DFT results

DFT-PBEsol run on MgFeIr [Imma, #74], FM configuration finished: volume per atom = 15 A^3/atom
hybrid DFT (HSE06) run on Sb₃Te₄ [P6₃/m, #176] finished: volume per atom = 34 A^3/atom
GFN1-xTB (tight binding) run on ordered Ga₀.₆₂₅Al₀.₃₇₅As [R3m, #160], uniaxial strain ∥ [11-20]: +1% finished: volume per atom = 23 A^3/atom
r2SCAN+D3(BJ) run on AsSe [P2₁/c, #14], uniaxial strain ∥ [010]: -1% finished: volume per atom = 27 A^3/atom; vs experiment: unstrained AsSe (P21/c): volume 26.63 Å³/atom (diffraction)
PET-OMat-S (machine-learned potential) run on B4Al3Sb4As3 [Imm2] finished: volume per atom = 21 A^3/atom
PET-OMat-S (machine-learned potential) run on Cu3Au-type Ni₃Sn finished: volume per atom = 13 A^3/atom; vs experiment: volume 13.03 Å³/atom (diffraction)
DFT (r2SCAN) run on ZnAg₃ [Pm-3m, #221] finished: volume per atom = 17 A^3/atom
r2SCANh run on Sr₂CdSeO₆ [Fm-3m, #225] finished: volume per atom = 13 A^3/atom
PET-OMat-S (machine-learned potential) run on Fe₃B [I-42m, #121], biaxial ε_∥ = -3%, (001) plane finished: volume per atom = 9 A^3/atom
rVV10 run on C₂N₄O₄Te₃ [C2/c, #15] finished: volume per atom = 17 A^3/atom
PET-OMAD-S (machine-learned potential) run on Ir₃AgCu₄ [Cm, #8], biaxial ε_∥ = +1%, (001) plane finished: volume per atom = 13 A^3/atom
DFT-PBEsol run on ordered Ga₀.₆In₀.₄ [R-3m, #166] finished: volume per atom = 22 A^3/atom
MACE-MPA-0 (machine-learned potential) run on Ag₃P [Pm-3m, #221] finished: volume per atom = 28 A^3/atom
DFT-PBEsol run on Zn₃HgS₃Se [Amm2, #38] finished: volume per atom = 21 A^3/atom
DFT-PBEsol run on CaNbVO₆ [P-1, #2], P-1 ordered phase, 67% dissimilar pairs (remark: doubtful: it relaxed to a cell whose proportions differ from the given one's by over 8%) finished: volume per atom = 13 A^3/atom
HSE06+D3 run on alpha-CO, external pressure of 2 GPa finished: volume per atom = 17 A^3/atom
rVV10 run on C₄H₁₂F₄O₂S₂Sn₂ [P-1, #2], external pressure of 4.5 GPa finished: volume per atom = 10 A^3/atom
MACE-MPA-0 (machine-learned potential) run on TiTa₃Si₂C₆ [P3m1, #156] finished: volume per atom = 13 A^3/atom
DFT-PBEsol run on Ni₉GeSb₂ [P4/mmm, #123] finished: volume per atom = 12 A^3/atom
r2SCAN+rVV10 run on NbWSe₅ [P2₁/m, #11], biaxial ε_∥ = +2.4%, (100) plane finished: volume per atom = 23 A^3/atom
DFT-PBEsol run on NpAlGa [P6/mmm, #191], biaxial ε_∥ = +1.2%, (0001) plane finished: volume per atom = 18 A^3/atom
DFT (r2SCAN) run on WMoRuCo₅ [P1, #1] finished: volume per atom = 12 A^3/atom
DFT (r2SCAN) run on Zr₂FeAl₃ [R-3m, #166], FM configuration finished: volume per atom = 17 A^3/atom
MS-PBEl run on Zr₃HfCN₃ [P4/mmm, #123] finished: volume per atom = 12 A^3/atom
HSEsol run on PdCu4 [Immm] finished: volume per atom = 12 A^3/atom; vs experiment: PdCu4 (P42/m): volume 12.44 Å³/atom (diffraction)
DFT (r2SCAN) run on Ag2CaSiS4 [Pmn21], -1.5% biaxial strain in the (001) plane finished: volume per atom = 23 A^3/atom
PET-OMat-S (machine-learned potential) run on Ag₃NbS₃Se [R3m, #160] finished: volume per atom = 29 A^3/atom
DFT-PBEsol run on HfIrSn [P-62m, #189] finished: volume per atom = 19 A^3/atom
PET-MAD-S 1.6 (machine-learned potential) run on CsIBr₆ [R-3, #148] finished: volume per atom = 37 A^3/atom
hybrid DFT (HSE06) run on MgSn3PbSe5 [Cm], -0.5% uniaxial strain along [001] finished: volume per atom = 27 A^3/atom
DFT (r2SCAN) run on InAl₃SbAs₃ [P3m1, #156] finished: volume per atom = 26 A^3/atom
rigid-ion Morse (force field) run on ZnO [R3m, #160] finished: volume per atom = 12 A^3/atom; vs experiment: ZnO (P63mc): volume 11.90 Å³/atom (298 K, diffraction)